Calculations on monoclinic YBiO4 (P2/c) with r2SCAN meta-GGA yield an enthalpy of formation of -2.21 eV per atom.
Calculations on cubic NiS (Pm-3m) with r2SCAN meta-GGA (remark: the magnetic order is undecided) yield a net magnetic moment μ of 0.11 Bohr magnetons per atom.
Calculations on Nb5NiAl2 (I4/mcm) with DFT (PBEsol) yield a net magnetic moment μ of 0.00 Bohr magnetons per atom.
Calculations on the (100) face of linzhiite (FeSi2) with r2SCAN meta-GGA yield a workfunction of 4.46 eV. Experiment gives FeSi2 (Cmce) a work function of 4.7 eV (film, ultraviolet photoelectron spectroscopy).
With r2SCAN meta-GGA, we obtain for the (102) face of monoclinic Te5Se (P2/c) a surface energy of 0.09 J/m².
Calculations on orthorhombic LaAcO2Te (Cmcm) with DD-r²SCANH with spin-orbit coupling yield an offset of the lowest direct gap above the band gap computed with DD-r²SCANH of 0.10 eV.
Calculations on rhombohedral Mg4Sb2Te (R-3m) with vdW-DF-cx yield a net magnetic moment μ of 0.00 Bohr magnetons per atom.
Calculations on orthorhombic RuSi2 (Cmce) with r2SCAN meta-GGA yield a V/N of 13.9 Å^3/atom.
With PBE0, we obtain for tetragonal Cs2ErAlO4 (I-4) (remark: without LO-TO splitting) a highest-frequency Γ mode without LO–TO splitting of 801 cm-1.
With r2SCAN meta-GGA, we obtain for Ti2SiN (P63/mmc) a compression modulus of 194 GPa.
With HSE06 hybrid DFT, we obtain for triclinic Cu6Al6Si11P20Se4 (P1) a net magnetic moment μ of 0.00 Bohr magnetons per atom.
With r2SCAN meta-GGA, we obtain for MgAg6Cd (Fm-3m) a mass density of 9.19 g cm⁻³, an energy relative to the most stable decomposition products of 9 meV/atom, an energy of cohesion of 2.58 eV per atom and a Fermi-level density of states of 0.22 per eV per atom.